Computed values

With GFN1-xTB (tight binding), we obtain for moissanite-6H (SiC) ((0001) biaxial strain, ε = -1%) a volume per atom of 11.1 Å3/atom. Experiment gives unstrained SiC (6-layer polytype, P63mc) a volume of 10.36 Å³/atom (diffraction). With HSE06@PBE, we obtain for GaC2N (space group P2221) a calculated minimum direct band gap of 1.730 eV. Calculations on Sb16Te3 (space group R-3m) (+2% biaxial strain in the (0001) plane) with DFT (LDA) yield a calculated VBM–CBM gap of 0.00 eV. Calculations on tetragonal KLaRu₂O₆ (space group P4/mmm) with SevenNet-0 (machine-learned potential) yield a Hill shear modulus of 54.38 GPa, a Young's modulus (Voigt–Reuss–Hill average) of 145.7 GPa, an elastic constant C11 of 216.4 GPa, an elastic constant C12 of 112.7 GPa, an elastic constant C13 of 113.4 GPa and an elastic constant C33 of 250.5 GPa.